When B2V [R-3m] is calculated with DFT (PBEsol) (remark: doubtful), the resistivity at 300 K is 24.6 μΩ cm. In the lab, B2V (P6/mmm) shows a resistivity of 16 μΩ cm.
We ran PET-OMat-S (machine-learned potential) on ordered Al0.75Ga0.25P [P-43m] and found that its volume is 20.9 Å³ per atom.
We ran GLLB-SC on T2-MgAl2C2 [P-3m1] (-3% uniaxial strain along [11-20]) and found that its computed band gap is 3.07 eV.
When B2 CoAl [Pm-3m] (at 3 GPa) is calculated with DFT (PBEsol), the bulk modulus is 207 GPa. When CoAl (CsCl type, Pm-3m) at ambient pressure is measured, the bulk modulus is 162 GPa.
We ran DFT (PBEsol) on O2Os [P42/mnm] and found that its shear modulus (Hill average) is 94.73 GPa, its Young's modulus (Hill average) is 258.3 GPa, its elastic constant C11 is 333.5 GPa, its elastic constant C12 is 299.7 GPa, its elastic constant C13 is 239.4 GPa and its elastic constant C33 is 692.7 GPa.
We ran DFT (PBE) on alpha-Pt2Si (under 8 GPa) and found that its volume is 15.2 Å³ per atom. In the lab, Pt2Si (I4/mmm) at ambient pressure shows a volume of 15.49 Å³/atom (diffraction).
When ScInN2 [P3m1] is calculated with DFT (PBEsol), the elastic constant C33 is 157.3 GPa, the elastic constant C44 is 48.94 GPa, the Poisson's ratio (Hill average) is 0.348, the longitudinal speed of sound in a polycrystal is 6.176 km/s, the transverse speed of sound in a polycrystal is 2.980 km/s and the elastic Debye temperature is 407.2 K.
We ran DFT-LDA on wurtzite InSb and found that its volume is 33.5 Å³ per atom. As measured, InSb (F-43m) has a volume of 33.85 Å³/atom (diffraction).
When AlB2-type HfB2 [P6/mmm] (at 2.5 GPa) is calculated with r2SCAN meta-GGA, the density of states within about 0.2 eV of the Fermi level is 0.095 states/eV per atom, the Drude plasma energy (mean over directions) is 4.856 eV, the Drude plasma energy (in the basal plane) is 4.936 eV, the Drude plasma energy (along c) is 4.691 eV, the resistivity times mean free path, ρλ (mean over directions) is 21.61 10⁻¹⁶ Ω m² and the resistivity times mean free path, ρλ (in the basal plane) is 20.93 10⁻¹⁶ Ω m².
When BGaNP [P3m1] ((0001) plane strained biaxially by +1.5%) is calculated with DFT (PBE), the mean electron mass is 0.23 electron masses.
We ran PET-MAD-S 1.6 (machine-learned potential) on MoRuTi2 [P4/mmm] and found that its shear modulus (Hill average) is 66.04 GPa, its Young's modulus (Hill average) is 175.1 GPa, its elastic constant C11 is 298.8 GPa, its elastic constant C12 is 109.8 GPa, its elastic constant C13 is 94.15 GPa and its elastic constant C33 is 311.2 GPa.
When RuTi2C2N [P-3m1] is calculated with DFT (PBEsol), the bulk modulus is 300 GPa.
We ran DFT (PBEsol) on D022-Ga3Ti ((001) biaxial strain, ε∥ = +1%, ε⊥ = 0) and found that its computed band gap is 0.00 eV. Experimentally, unstrained Ga3Ti (tetragonal, I4/mmm) has a band gap of 0 eV (a metal, no gap).
When hexagonal Na3P [P63/mmc] ((0001) plane strained biaxially by -2%) is calculated with HSE06@PBE, the computed smallest direct gap is 1.222 eV.
We ran r2SCAN meta-GGA on α-Hf (strained +4.5% in shear between [1-100] and [11-20]) and found that its computed band gap is 0.00 eV. In experiments on unstrained Hf (hcp, P63/mmc), the band gap is 0 eV (a metal, no gap).
We ran CHGNet 0.3.0 (machine-learned potential) on F6K2NaRh [Fm-3m] and found that its longitudinal speed of sound in a polycrystal is 4.225 km/s, its transverse speed of sound in a polycrystal is 2.060 km/s and its elastic Debye temperature is 277.0 K.
We ran CHGNet 0.3.0 (machine-learned potential) on zinc-blende AlAs [F-43m] and found that its volume is 23.6 Å³ per atom. When it is measured, the volume is 22.67 Å³/atom (diffraction).
We ran DFT (PBEsol) on ClK (under 8 GPa) and found that its volume is 24.0 Å³ per atom. As measured, ClK (Fm-3m) at ambient pressure has a volume of 31.15 Å³/atom (diffraction).
When wurtzite InN [P63mc] (+1.5% biaxial strain in the (0001) plane) is calculated with r2SCAN meta-GGA (remark: doubtful: the gap is so narrow that the bands may be crossed or inverted), the computed smallest direct gap is 0.114 eV. In the lab, unstrained InN (P63mc) shows a band gap of 0.7 eV (photoluminescence).
When α-AlF3 [R-3c] (in the unit cell of GaF3) is calculated with DFT (PBEsol), the mean electron mass is 0.54 electron masses.
When CdPbSe2 [R-3m] is calculated with DFT (PBEsol), the computed smallest direct gap is 0.664 eV.
When rock-salt NSc [Fm-3m] (under 2 GPa) is calculated with r2SCAN+rVV10, the volume is 11.3 Å³ per atom. When NSc (Fm-3m) at ambient pressure is measured, the volume is 11.46 Å³/atom (diffraction).
We ran DFT (PBEsol) on B1 INa and found that its volume is 32.9 Å³ per atom. In the lab, INa (Fm-3m) shows a volume of 33.90 Å³/atom (diffraction).
We ran DFT (PBEsol) on ordered Ga0.5Al0.5P [P-4m2] and found that its density is 3.251 g/cm³, its mean distance to the nearest neighbour is 2.361 Å, its lattice constant a is 3.856 Å, its lattice constant c is 5.448 Å and its mean distance from the P site to its 4 nearest neighbours is 2.361 Å.
We ran DFT (PBEsol) on MgO3Zn2 [P3m1] and found that its lattice constant a is 3.227 Å, its lattice constant c is 7.857 Å, its density is 4.760 g/cm³, its mean distance to the nearest neighbour is 1.968 Å, its shortest distance from Mg to its first shell of neighbours is 1.962 Å and its longest distance from Mg to its first shell of neighbours is 1.976 Å.
We ran DFT (PBEsol) on NaZnF3 [Pm-3m] and found that its energy of formation is -2.43 eV per atom. Experimentally, NaZnF3 (Pnma) has a formation enthalpy of -1344 kJ/mol (powder, 298 K, solution calorimetry in nitric acid).
We ran DFT (PBEsol) on AlBP2 [R3m] ((11-20) plane strained biaxially by -1.5%) and found that its lattice constant a is 3.471 Å, its lattice constant c is 17.58 Å, its density is 2.678 g/cm³, its mean distance to the nearest neighbour is 2.054 Å, its shortest distance from B to its first shell of neighbours is 1.947 Å and its longest distance from B to its first shell of neighbours is 2.110 Å.
We ran vdW-DF2 on B32 GaLi ((001) plane strained biaxially by -1%) (remark: without LO-TO splitting) and found that its top optical phonon is 296 cm⁻¹.
We ran DFT-LDA on Ga3Pt2 [P-3m1] and found that its density of states within about 0.2 eV of the Fermi level is 0.218 states/eV per atom.
We ran PBE+D3(BJ) on Al ((110) plane strained biaxially by +0.5%) and found that its computed band gap is 0.00 eV. When unstrained Al (Fm-3m) is measured, the band gap is 0 eV (a metal, no gap).
We ran DFT (PBEsol) on ordered In0.5Ga0.5SbN2 [I-4] (in the unit cell of InGaAl2N4) and found that its computed band gap is 0.00 eV.
When AlBN2 [R3m] ([0001] axis strained uniaxially by +1%) is calculated with PET-OMAD-S (machine-learned potential), the volume is 8.3 Å³ per atom.